Within OFR2, Ca2Ti2O5 in P4/mmm, No. 123 (remark: doubtful: it includes the strain energy of another functional's geometry) is found to have an E_f of -3.01 eV per atom.
Within DFT-r2SCAN, Mo2NiPt in Pmm2, No. 25 (at p = 2 GPa) is found to have an atomic volume of 14.0 Å³/atom.
Within SevenNet-l3i5 (machine-learned potential), Sr2LaTaO6 in R-3 is found to have an E_f of -3.10 eV per atom.
Ba2OsCoO6 in Fm-3m was studied in DFT-PBEsol (remark: not the ground state), where its net spin moment equals 0.40 μ_B/atom.
LiYO2 in P4/nmm, No. 129 (in the LiBiO2 lattice) was studied in MGGAC, where its electron effective mass equals 0.61 m0.
Within DFT-r2SCAN, TaPt2Pd in Pmmn is found to have an E_f of -0.72 eV per atom.
Within DFT-HSE06, gadolinium dicarbide in C2/c, No. 15 is found to have an atomic volume of 14.6 Å³/atom.
CrGeAl2 in I4/mmm, No. 139 was studied in MS-B86bl, where its electronic density of states near the Fermi level (within about 0.4 eV) equals 0.457 states/eV per atom and its largest on-site spin moment equals 2.516 Bohr magnetons.
Within PET-OMAD-S (machine-learned potential), Cs3Na3Bi2 in P3m1, No. 156 is found to have a softest optical mode frequency at q = 0 (negative if unstable) of 24.10 cm⁻¹.
Within DFT (LDA), ZrMo2 in Fd-3m, No. 227 (in the ZrCo2 lattice) (remark: without LO-TO splitting) is found to have a highest Γ-point phonon frequency of 580 cm⁻¹.
CoPdNi4 in C2/m, No. 12 (+1.5% strain applied along the [100] axis) was studied in DFT-HSE06 (remark: doubtful: the cells may be in different spin or electronic states, so their differences needn't come from the stated change), where its net spin moment equals 0.93 μ_B/atom.
CaLaMg in I4mm, No. 107 was studied in DFT-r2SCAN, where its electronic density of states near the Fermi level (within about 0.2 eV) equals 1.099 states/eV per atom and its mean magnitude of the group velocity on the Fermi surface equals 2.556 10⁵ m/s.
Ag6CdAl in P4/mmm was studied in DFT-HSE06 (remark: doubtful: the cells may differ in a second way, such as a distortion that only some of them made, so their differences needn't come from the stated change; without LO-TO splitting), where its highest Γ-point phonon frequency equals 198 cm⁻¹.
Within DFT-HSE06, Al2BAs3 in Imm2, No. 44 (+0.75% shear deformation between [001] and [100]) is found to have a calculated E_gap of 1.41 eV.
magnesium orthogermanate in I-42d, No. 122 was studied in DFT-r2SCAN, where its atomic volume equals 12.2 Å³/atom. In experiments on Mg2GeO4 (Fd-3m), the volume is 10.01 Å³/atom (diffraction).
Within DFT-HSE06, Zr2PtSi2 in Immm, No. 71 is found to have a calculated E_gap of 0.00 eV.